## Li4Ge4Ta3NbO20 (Pm, No. 6)
PBE results
calculated band gap: 3.57 eV

## zinc-blende GaP (F-43m)
PBEsol results
calculated band gap: 1.52 eV
experiment: band gap 2.26 eV (zinc blende, indirect)

## HfNbN2 (Pmmn, No. 59), (001) facet, 15.8 Å thin film
PBEsol results
calculated band gap: 0.00 eV

## zinc-blende ZnS (F-43m), (110) surface, 9.5 Å film
HSE06 results
calculated band gap: 3.67 eV
experiment: bulk ZnS (cubic, F-43m): band gap 3.68 eV (298 K)

## cadmium antimonide (Pbca, No. 61), (010) facet, 4.1 Å thin film
r2SCAN results
calculated band gap: 1.15 eV
experiment: bulk CdSb (Pbca): band gap 0.45 eV (298 K)

## LaCuOSe (P4/nmm), (100) surface, 4.0 Å film
r2SCAN results
calculated band gap: 1.41 eV
experiment: bulk LaCuOSe (ZrCuSiAs type, P4/nmm): band gap 2.8 eV

## wurtzite cadmium sulfide, (11-20) facet, 8.2 Å thin film
HSE06@PBE results
calculated band gap: 2.80 eV
experiment: bulk CdS (P63mc): band gap 2.42 eV (bulk)

## FeTeS (Pmn21, No. 31)
HSE06 results
calculated band gap: 1.39 eV

## MoSeTe (P-3m1), sheet, 3 layers
PBE+D3(BJ) results
calculated band gap: 0.44 eV

## titanium aluminide (C2/m, No. 12), (001) facet, 17.3 Å thin film
PBEsol results
calculated band gap: 0.00 eV
experiment: bulk TiAl (P4/mmm): band gap 0 eV (metallic, no gap)

## ZrSnGeSiO8 (Pm, No. 6)
GW (G₀W₀@PBEsol) results
calculated band gap: 3.69 eV

## Li2CPN (Fmm2)
r2SCAN results
calculated band gap: 2.38 eV

## Pt2SeTe3 (Cm, No. 8)
PBE results
calculated band gap: 0.00 eV

## SnGe (P63mc)
PW91 results
calculated band gap: 0.00 eV

## Ge3Si3P4As2 (Cm, No. 8), two-dimensional (2D) nanosheet, thickness 1 layer
HSE06@PBE results
calculated band gap: 2.25 eV

## Ge3N4, (0001) film, about 8 Å thick
PBE results
calculated band gap: 0.70 eV